First-principles data

Sc4GeS3(100) (space group I4/mmm, no. 139), slab thickness = 13.1 Å | DFT-PBEsol | density of states within about 0.2 eV of the Fermi level 0.398 states/eV per atom
SnSi5C6 (space group R3), Sb substituting for Si (site 2 of 3), 5% Sb | DFT (r2SCAN) | lattice constant a 5.500 Å | lattice constant c 15.67 Å | mean distance from the doped site to its 4 nearest neighbours 2.089 Å | change in volume per atom 2.121 %
TiSn3S3Se5 (space group Pm), sheet, 1 layer | r2SCAN+rVV10 (remark: doubtful: it includes the strain energy of another functional's geometry) | formation energy -0.61 eV/atom
stannite CdCu2GeSe4, rhodium atom occupying a germanium lattice site (Rh_Ge), site fraction 1/4 | PET-OMAD-S (machine-learned potential) | substitution energy 1.25 eV
Au2RhY (space group I-4m2, no. 119) | PET-MAD-S 1.6 (machine-learned potential) | elastic constant C44 51.72 GPa | Poisson's ratio (Hill average) 0.343 | longitudinal speed of sound in a polycrystal 3.794 km/s | transverse speed of sound in a polycrystal 1.854 km/s | elastic Debye temperature 234.5 K
Ta2NaKO6 (space group Fm-3m, no. 225), lead atom occupying a sodium lattice site (Pb_Na), site fraction 1/4 | hybrid DFT (HSE06) | theoretical widest gap near the Fermi level 3.668 eV | theoretical gap between filled and empty levels 0.000 eV
AgPtSr4 (space group P4/mmm, no. 123), neutral native platinum interstitial (Pt_i), calculated in a cell of 24 atoms | DFT-PBEsol | density of states within about 0.4 eV of the Fermi level 0.586 states/eV per atom
InSrB2O6 (space group R-3, no. 148) | DFT-PBEsol | density of states within about 0.4 eV of the Fermi level 0.469 states/eV per atom
InGa3N4 (space group I-42m), (100) surface, 9.3 Å film | hybrid DFT (HSE06) | theoretical band gap 1.50 eV; vs lab value: In0.25Ga0.75N (alloy, wurtzite, P63mc): band gap 2.71 eV (film, spectroscopic ellipsometry)
Sc6SeS5 (space group C2/m), P substituting for S (site 2 of 3), 1 in 20 | DFT (r2SCAN) | lattice constant a 6.436 Å | lattice constant b 11.16 Å | lattice constant c 6.441 Å | mean distance from the doped site to its 6 nearest neighbours 2.596 Å | change in volume per atom 0.227 %
VTiC (space group I-4m2, no. 119) | DFT (r2SCAN) | formation energy -0.61 eV/atom
Zr3HfC2 (space group P-3m1, no. 164) | MS-B86bl (remark: doubtful: it includes the strain energy of another functional's geometry) | formation energy -0.67 eV/atom
Zr2Nb, (100) film, about 8 Å thick | DFT (LDA) | work function 3.59 eV
VInSe2(11-20) (space group P-6m2, no. 187), slab thickness = 4.9 Å | DFT-PBEsol | work function 4.63 eV
Mn3NaO6(010) (space group C2/m, no. 12), slab thickness = 4.2 Å | SOGGA | ionization energy 5.12 eV
Hg2ZnSTe2 (space group I-4m2), Cl substituting for S, 1 in 5 | PET-OMat-S (machine-learned potential) | substitution energy -0.83 eV
Zn2HgSeTe2 (space group Cm, no. 8) | DFT-PBEsol | shear modulus (Hill average) 20.34 GPa | Young's modulus (Hill average) 53.78 GPa | Poisson's ratio (Hill average) 0.322
Co4Ir8MoTa3 (space group Cm, no. 8) | MACE-MPA-0 (machine-learned potential) | formation energy -0.42 eV/atom
GaNi2La2(010) (space group C2/c, no. 15), slab thickness = 11.0 Å | DFT (r2SCAN) | mean distance to the nearest neighbour 2.607 Å | distance between the film's outermost nuclei 9.833 Å | shortest distance between two atoms 2.332 Å
Cd3Mg3Se5Te (space group P3m1, no. 156), iodine atom occupying a selenium lattice site (I_Se) (site 5 of 5), site fraction 1/20 | r2SCAN+D4 | substitution energy 1.85 eV
IrFeO4 (space group I41md, no. 109), neutral iridium vacancy defect (Vac_Ir), 24-atom host supercell, chemical potentials taken from the elemental phases | DFT (r2SCAN) | formation energy 4.77 eV
Au2Ba8P (space group C2/m, no. 12) | DFT-PBEsol | volume 46.6 Å³/atom
Sn4AgAuNi2 (space group C2/m, no. 12) | DFT (r2SCAN) | volume 19.6 Å³/atom
RhP3 (space group Im-3, no. 204), antimony atom occupying a phosphorus lattice site (Sb_P), site fraction 1/24 | DFT-PBEsol | density of states within about 0.4 eV of the Fermi level 0.129 states/eV per atom